ordered InSb$_{0.5}$As$_{0.5}$ (space group P$\bar{4}$m2), on the lattice of Ga2SbAs by r2SCAN0 → computed minimum vertical band gap 1.671 eV; vs lab value: InSb0.5As0.5 (alloy, zinc blende, F-43m): band gap = 0.11 eV (film, 5 K, magneto-infrared transmission)
KNaO (space group F$\bar{4}$3m) by GW (G0W0@PBE) → computed minimum vertical band gap 3.288 eV
cubic Mg$_{2}$Si by DFT-PBEsol (remark: doubtful: the gap is so narrow that the bands may be crossed or inverted) → computed minimum vertical band gap 1.875 eV; vs lab value: smallest direct gap = 2.17 eV
GeSi7 (space group Pmm2) by DFT-PBEsol → computed minimum vertical band gap 0.544 eV
Al$_{2}$BN$_{3}$, two-dimensional structure, -1% biaxial strain in its plane by PBE+D3 → computed minimum vertical band gap 3.835 eV
Bi$_{2}$Ge$_{2}$Te$_{5}$ (space group R3m), +2.25% biaxial strain in the (0001) plane by PBE0 (remark: doubtful: the step to a band edge, which was taken from another method's bands, may not hold here) → computed minimum vertical band gap 0.700 eV
AlInN$_{10}$Sc$_{8}$ (space group R$\bar{3}$m), at 3 GPa by DFT-HSE06 → computed minimum vertical band gap 2.343 eV
B1 FK, at 5 GPa by HSE06@PBE → computed minimum vertical band gap 8.976 eV; vs lab value: FK (rock-salt, Fm-3m) at ambient pressure: band gap = 11.0 eV (approximate)
ordered PbSe$_{0.875}$Te$_{0.125}$ (space group C2/m) by DFT-r2SCAN → computed minimum vertical band gap 0.619 eV
ordered Ga$_{0.5}$Al$_{0.5}$N (space group P3m1) by HSE06@PBE → computed minimum vertical band gap 3.942 eV
ordered In$_{0.2}$Ga$_{0.8}$Sb (space group R3m) by r2SCAN+rVV10 (remark: doubtful: the gap is so narrow that the bands may be crossed or inverted) → computed minimum vertical band gap 0.030 eV
ordered Zr$_{0.5}$Hf$_{0.5}$O$_{2}$ (space group Cmmm) by revTPSS → computed minimum vertical band gap 3.739 eV
LiNaNb$_{2}$O$_{6}$ (space group R3) by PBEsol0 → computed minimum vertical band gap 5.301 eV
ordered Sc$_{0.5}$In$_{0.5}$N (space group P4/mmm), -1% uniaxial strain along [001] by DFT-PBEsol → computed minimum vertical band gap 0.752 eV
zinc-blende AlSb, +2% biaxial strain in the (001) plane by DFT-PBE → computed minimum vertical band gap 1.001 eV; vs lab value: unstrained AlSb (F-43m): smallest direct gap = 2.3 eV (300 K)
rock-salt INa, -1% biaxial strain in the (111) plane by PBE0 → computed minimum vertical band gap 5.448 eV; vs lab value: unstrained INa (Fm-3m): band gap = 5.8 eV
wurtzite AlAs (space group P6$_{3}$mc), +3.6% biaxial strain in the (10-10) plane, other dimensions held by DFT-r2SCAN → computed minimum vertical band gap 1.831 eV; vs lab value: unstrained AlAs (F-43m): smallest direct gap = 3.02 eV (at room temperature)
cubic RbCdF3 (space group Pm-3m), on the lattice of CsCdF3 by PBEsol0 → computed minimum vertical band gap 7.101 eV
Be2C (space group Fm-3m), +3% uniaxial strain along [110], other dimensions held by GW (G0W0@PBE) → computed minimum vertical band gap 4.899 eV
AlGaO$_{4}$Zn (space group Imma), -0.5% biaxial strain in the (001) plane by PBE+D4 → computed minimum vertical band gap 3.306 eV
AlNbO4 (space group P21/c) by HSE06@PBE → computed minimum vertical band gap 4.148 eV
AsHgInS$_{3}$ (space group Cc), -0.75% biaxial strain in the (001) plane by HSE06@PBE → computed minimum vertical band gap 1.513 eV
GeMg$_{4}$O$_{8}$Si (space group P3m1) by PBE0@PBE → computed minimum vertical band gap 6.577 eV
rutile O$_{2}$Sn by DFT-PBEsol → computed minimum vertical band gap 0.917 eV; vs lab value: band gap = 3.6 eV (bulk)
O$_{4}$SiTi (space group P2), +1% biaxial strain in the (010) plane by DFT (LDA) → computed minimum vertical band gap 3.648 eV
monoclinic CNa$_{2}$O$_{3}$, +1.5% biaxial strain in the (001) plane by revPBE+D3(BJ) → computed minimum vertical band gap 4.475 eV
MgCdZn2O4 (space group Amm2), +1% uniaxial strain along [100] by DFT-PBE → computed minimum vertical band gap 0.757 eV
CsNaS (space group P4/nmm) by GW (G0W0@PBE) → computed minimum vertical band gap 3.888 eV
ordered GaP$_{0.5}$As$_{0.5}$ (space group Cmm2), -1% uniaxial strain along [100] by HSE06@PBE → computed minimum vertical band gap 1.961 eV; vs lab value: GaP0.5As0.5 (alloy, F-43m): smallest direct gap = 2.04 eV (polycrystal, 1e+17 carriers per cm³, 300 K, electroreflectance)
CaO$_{6}$SrZr$_{2}$ (space group Fm$\bar{3}$m) by DFT-PBEsol → computed minimum vertical band gap 3.296 eV
cubic Li3Bi (space group Fm-3m) by GW (G0W0@PBEsol) → computed minimum vertical band gap 1.681 eV
ordered Ge$_{0.5}$Si$_{2.5}$N$_{4}$ (space group Pm) by rev-vdW-DF2 → computed minimum vertical band gap 4.357 eV